At the HSE06 level, Zn3MgS4 [No. 65] shows a volume of 16.6 Å³/atom.

At the r2SCAN level, AgAlSe2O8 [C2/m] (at 4 GPa) shows a volume of 12.0 Å³/atom.

According to r2SCAN, anticotunnite dimagnesium silicide has a volume of 19.5 Å³/atom. In the lab, Mg2Si (Fm-3m) shows a volume of 21.22 Å³/atom (diffraction).

According to PBEsol, Ta4CrW3N4 [No. 107] (-1.5% (001) biaxial strain) has a volume of 11.7 Å³/atom.

According to PET-OMAD-S (machine-learned potential), AgAlTiSe4 [No. 82] has a volume of 25.3 Å³/atom.

According to SevenNet-0 (machine-learned potential), Lu3YO6 [No. 148] has a volume of 14.4 Å³/atom.

According to r2SCAN, disilver oxide [No. 166] (+3.6% (0001) biaxial strain) has a volume of 14.7 Å³/atom. As measured, unstrained Ag2O (Pn-3m) has a volume of 17.98 Å³/atom (diffraction).

According to rVV10, C10H4N2S2 [No. 2] has a volume of 12.3 Å³/atom. Experiment gives it a volume of 12.78 Å³/atom (173 K, diffraction).

According to r2SCAN, LiLaTi2O6 [No. 146] has a volume of 11.4 Å³/atom.

According to PBEsol+D3(BJ)-ATM, Sr3Ta2TiO9 [No. 164] ([11-20] axis strained uniaxially by -2.4%) has a volume of 12.3 Å³/atom.

At the AM05 level, AgHg2InS4 [No. 8] shows a volume of 25.2 Å³/atom.

According to PET-OMat-S (machine-learned potential), HfO2 [P42/nmc] (-1.6% uniaxial strain along [110]) has a volume of 11.1 Å³/atom. When unstrained HfO2 (P21/c) is measured, the volume is 11.53 Å³/atom (diffraction).

According to r2SCAN-L, CsPbSiO3F [No. 187] has a volume of 20.1 Å³/atom.

According to PET-OMat-S (machine-learned potential), TaMnNi5Rh [Pmmm] (-1.6% uniaxial strain along [010]) has a volume of 12.2 Å³/atom.

According to SOGGA11, Ti3SbO2 [No. 164] (P = 6 GPa) has a volume of 12.8 Å³/atom.

At the LDA level, Mn2GeSn [No. 123] (remark: not the ground state; doubtful: it relaxed to a cell whose proportions differ from the given one's by over 8%) shows a volume of 13.4 Å³/atom.